First-principles data

## Cd1 O1 in No. 160
sX-LDA results
calculated VBM–CBM gap: 0.97 eV
measured: Cd1 O1 (Fm-3m): band gap 0.8 eV

## Ga5 N4 Sb1 in No. 160
PET-MAD-S 1.6 (machine-learned potential) results
ΔHf: -0.43 eV atom⁻¹

## Cs2 H6 In1 Na1 in No. 225, at 1.5 GPa
r²SCAN results
low-frequency dielectric constant: 8.9

## Cd1 Mg1 Se2 in No. 8
HSE06 results
average volume per atom: 27.6 Å³ per atom

## Co1 Cr1 Fe1 Pb1 in No. 216
r²SCAN results
remark: doubtful
frequency of the lowest Γ-point optical mode (negative values denote imaginary frequencies): -34.24 1/cm

## Ta2V2WCr in P4mm
HSE06 results
remark: without LO-TO splitting
top zone-centre optical mode: 328 1/cm

## Ba2 I1 N2 in No. 15, on the lattice of Ba2N2Br
HSE06 results
DOS within ~0.2 eV of EF: 0.162 states/eV per atom

## LuTaO4 in Cmc21
optB86b-vdW results
calculated min. direct gap: 3.904 eV

## Ag1 Co2 Zr2 in No. 71, +0.75% biaxial strain in the (001) plane
HSE06 results
remark: doubtful: it relaxed to a cell whose proportions differ from the given one's by over 8%
calculated VBM–CBM gap: 0.00 eV

## Be1 Hg6 S2 Se5 in No. 160
r²SCAN results
average volume per atom: 26.7 Å³ per atom

## Ag2 Cd1 S1 Se3 Si1 in No. 8
LDA results
frequency of the lowest Γ-point optical mode (negative values denote imaginary frequencies): 30.18 1/cm

## Nb5VMo2 in C2
r²SCAN results
DOS within ~0.2 eV of EF: 1.005 states/eV per atom